Simulation summary

Compound	Space group	System	Functional	Result	experimental value
β-AgAlO2	-	+3.6% shear strain between [001] and [010]	r2SCAN meta-GGA	calculated lowest direct bandgap 1.498 eV	-
monoclinic Cu2SiS3	-	-1.5% biaxial strain in the (001) plane	HSE06 hybrid DFT	calculated lowest direct bandgap 2.427 eV	unstrained Cu2SiS3 (Cc): band gap = 2.56 eV (powder)
orthorhombic ordered Mg0.75Zn0.25O	Pmm2	+3% biaxial strain in the (001) plane, other dimensions held	r2SCAN meta-GGA	calculated lowest direct bandgap 3.183 eV	-
Mg2HgZn5Se8	P3m1	+3% uniaxial strain along [11-20], other dimensions held	DD-RSH-CAM	calculated lowest direct bandgap 1.918 eV	-
zinc-blende CdSe	F-43m	-1% biaxial strain in the (110) plane	HSE06 hybrid DFT	calculated lowest direct bandgap 1.494 eV; strain energy 1.581 meV atom⁻¹; average of the two in-plane principal stresses (tension taken as positive) -0.792 GPa	unstrained CdSe (zincblende, F-43m): band gap = 1.67 eV
rhombohedral CdHfN2	R-3m	-	N12-SX	calculated lowest direct bandgap 3.342 eV	-
NaYS2	R-3m	-	DD-r2SCANH	calculated lowest direct bandgap 4.758 eV	-
inverse spinel Mg2TiO4	Imma	-	HLE16	calculated lowest direct bandgap 2.666 eV	-